Simulation summary

1. YbZnSn(10-10) surface (P63mc), 11.9 Å thick film: HSE06 (remark: doubtful: it includes the strain energy of another functional's geometry) surface energy σ 1.25 J m⁻²
2. Ca2AgIn (Fm-3m), neutral In-on-Ag antisite, 32-atom cell: LDA DOS near EF (about ±0.4 eV) 0.612 states/eV per atom
3. MnFeNi6 (P4/mmm): MEAM (force field) K0 180 GPa
4. FeAsO4 (P-1), neutral O vacancy (site 2 of 4), 36-atom cell, from the pure elements: vdW-DF2 (remark: doubtful: it includes the strain energy of another functional's geometry) formation energy E_f 1.79 eV
5. Ba2N2At(010) surface (C2/c), 4.4 Å thick film: rev-vdW-DF2 (remark: doubtful: it includes the strain energy of another functional's geometry) surface energy σ 0.52 J m⁻²
6. MnCuZn6 (P4/mmm): PBEsol+DMFT maximum PM-phase persistent d-shell moment 2.802 μB, maximum short-time (τ = 0) d-shell moment 3.056 μB
7. TiAl(10-11) surface (R-3m), 10.0 Å thick film: HISS computed VBM–CBM gap 0.00 eV [measured: bulk TiAl (P4/mmm): band gap = 0 eV (metallic, no gap)]
8. YNi4GaAl2 (R-3m): LDA (remark: doubtful: it includes the strain energy of another functional's geometry) ΔEf -0.53 eV per atom
9. Ni3Fe4Cu (Cmmm): PBEsol excess enthalpy over a mechanical mixture of Cmmm Ni3Cu5 and Cmmm Ni3Fe5 -8.636 meV per atom, ν_VRH 0.296, longitudinal sound speed in the polycrystalline material 6.096 km/s, transverse wave speed cT in a polycrystalline solid 3.283 km/s, elastic-constant Debye temperature TD 492.2 K
10. BaPdInSn2 (I4mm): PBEsol lowest zone-center optical phonon frequency (negative if imaginary) 52.37 1/cm
11. Sc2Cu2In(100) surface (P4/mbm), 3.6 Å thick film: HSE06 DOS near EF (about ±0.2 eV) 0.861 states/eV per atom
12. Ge7Si3 (I-4m2), neutral point defect V_Si (site 1 of 2), supercell size: 50 atoms: PBEsol (remark: doubtful) net μ_spin per cell 0.232 μB, largest single-site spin moment (m_max) 0.016 μB
13. Ga4Al4N7P (Cm), neutral point defect V_Ga (site 2 of 4), 32-atom host supercell, chemical potentials taken from the elemental phases: PBEsol formation energy E_f 5.76 eV
14. Hf3Zr2SSe9 (P3m1), Sb substituting for Se (site 1 of 9), 1 in 36: PET-OMat-S (machine-learned potential) (remark: doubtful: it includes the strain energy of another functional's geometry) substitution energy E_sub 2.39 eV
15. Hf5ZrO2 (C2): r²SCAN mean Zr–neighbor distance (2 nearest neighbors) 2.278 Å, mean Hf–neighbor distance (2 nearest neighbors) 2.237 Å
16. Rb2CaNiF6 (Fm-3m), neutral F vacancy, 30-atom cell: PBEsol computed E_gap (HOMO-LUMO) 0.052 eV
17. TiPdAl (P63/mmc), (10-10) surface, 3.8 Å film: r²SCAN+SOC DOS near EF (about ±0.2 eV) 1.216 states/eV per atom
18. Ba2ThAg2Se5 (C2/m), (100) surface, 12.7 Å film: r²SCAN+D3(BJ) surface energy σ 0.62 J m⁻²
19. La2Au(001) surface (Pnma), 9.4 Å thick film: r²SCAN surface energy σ 0.82 J m⁻²
20. CoAg2Cu(11-20) surface (R3m), 6.8 Å thick film: r²SCAN DOS near EF (about ±0.2 eV) 0.403 states/eV per atom, spin polarization near EF -29.16 %, largest single-site spin moment (m_max) 2.068 μB
21. SrAg2Zn2 (P4/nmm): HISS DOS near EF (about ±0.2 eV) 0.407 states/eV per atom
22. Sc2In3N5 (R3m): PBEsol (remark: without LO-TO splitting) top zone-centre optical mode 657 1/cm
23. LaBS3 (P21/m), (100) surface, 15.1 Å film: LDA electron affinity 4.24 eV
24. Y5Si3 (P63/mcm): vdW-DF2 DOS near EF (about ±0.4 eV) 0.649 states/eV per atom
25. Pt2Co2SiGe (P4mm), point defect Ga_Si, 1 out of 4: PBEsol+DMFT maximum PM-phase persistent d-shell moment 0.618 μB, maximum short-time (τ = 0) d-shell moment 1.488 μB
26. Ba2Sr2Ca3 (R-3m), Hf substituting for Ca (next to 3 Ba, 1 Ca and 4 Sr), 1 in 12: r²SCAN+D3(BJ)-ATM DOS near EF (about ±0.4 eV) 1.399 states/eV per atom
27. LaScPd6 (P4/mmm): r²SCAN-L DOS near EF (about ±0.4 eV) 0.439 states/eV per atom
28. CaRhGa3(100) surface (I4mm), 12.6 Å thick film: PBEsol (remark: doubtful: the cell's symmetry or starting geometry may have kept it from a lower structure) DOS near EF (about ±0.2 eV) 0.572 states/eV per atom
29. Hf2TaS3Se3 (R3): rVV10 lowest zone-center optical phonon frequency (negative if imaginary) 57.51 1/cm
30. Sc2Zr2Ag (I4/mmm), neutral point defect V_Zr, 25-atom host supercell, chemical potentials taken from the elemental phases: PBEsol formation energy E_f 2.31 eV
31. NaLuSe2 (R-3m): TM computed lowest direct band-gap energy E_dir 3.014 eV
32. BaSiGe (Amm2): PBEsol cell volume per atom 26.1 Å³/atom